Calculated properties

* ordered Ga₀.₇₅Al₀.₂₅N (space group P4̄3m), (001) plane strained biaxially by +1.6%: GW (G0W0@PBE) computed minimum direct energy gap 3.416 eV; vs experiment: Ga0.75Al0.25N (alloy, P63mc): band gap = 3.95 eV (film, 106 nm, 300 K, spectroscopic ellipsometry)
* tungsten nitride (WN₂) (space group P6₃/mmc), -1.2% uniaxial strain parallel to [0001]: PBE0@PBE computed minimum direct energy gap 2.735 eV
* Ga3AsSb2 (space group I-4m2), +1.5% biaxial strain in the (001) plane: LAK (remark: doubtful: the gap is so narrow that the bands may be crossed or inverted) computed minimum direct energy gap 0.045 eV
* lead tin titanium oxide (Pb₂SnTiO₆) (space group Fm3̄m), at 4.5 GPa: r2SCAN computed minimum direct energy gap 3.163 eV
* tantalum niobium vanadium oxide (TaNbV₂O₁₀) (space group Pm), (100) plane strained biaxially by -1.2%: HSE06 computed minimum direct energy gap 3.530 eV
* Ge3Si3N8 (space group R3), -3.6% uniaxial strain along [0001]: HSE06@PBE computed minimum direct energy gap 4.622 eV
* TaO₂F (space group P4/mmm), -1.5% uniaxial strain parallel to [110]: HSE06@PBE computed minimum direct energy gap 4.293 eV; vs experiment: unstrained TaO2F (perovskite-type with empty A site, Pm-3m): band gap = 4.1 eV (powder, diffuse reflectance)
* SnGeSi₄ (space group P3m1), -0.75% uniaxial strain parallel to [11̄00]: HSE06 (remark: doubtful: the step to a band edge, which was taken from another method's bands, may not hold here) computed minimum direct energy gap 0.833 eV
* SnSi₂Ge₃ (space group Imm2), (001) plane strained biaxially by -1.2%: r2SCAN computed minimum direct energy gap 0.753 eV
* B20 RuGe: PBE0@PBE (remark: doubtful: the step to a band edge, which was taken from another method's bands, may not hold here) computed minimum direct energy gap 0.865 eV; vs experiment: band gap = 0.15 eV (B20 cubic, ceramic, electrical resistivity)
* ordered In₀.₅Al₀.₅Sb (space group P4̄m2), under biaxial strain of -2.25% in the (001) plane, other dimensions fixed: HSE06 computed minimum direct energy gap 1.685 eV
* GaAlAsSb (space group Pmm2): HSE06@PBE computed minimum direct energy gap 0.935 eV
* strontium aluminum hafnium oxide (SrAl₂HfO₆) (space group P4/mmm), at 5 GPa: revTPSS computed minimum direct energy gap 2.827 eV
* magnesium cadmium zinc oxide (MgCd₂ZnO₄) (space group P3m1), (101̄0) plane strained biaxially by +2.4%: r2SCAN computed minimum direct energy gap 0.421 eV
* ordered AlP₀.₅As₀.₅ (space group P4̄m2), shear strain of +4.5% between the [001] and [110] directions: PBE computed minimum direct energy gap 1.318 eV
* ordered Ge₀.₅Si₀.₅O₂ (space group Cmmm), shear strain of +2.25% between the [001] and [100] directions: HSE06 computed minimum direct energy gap 5.119 eV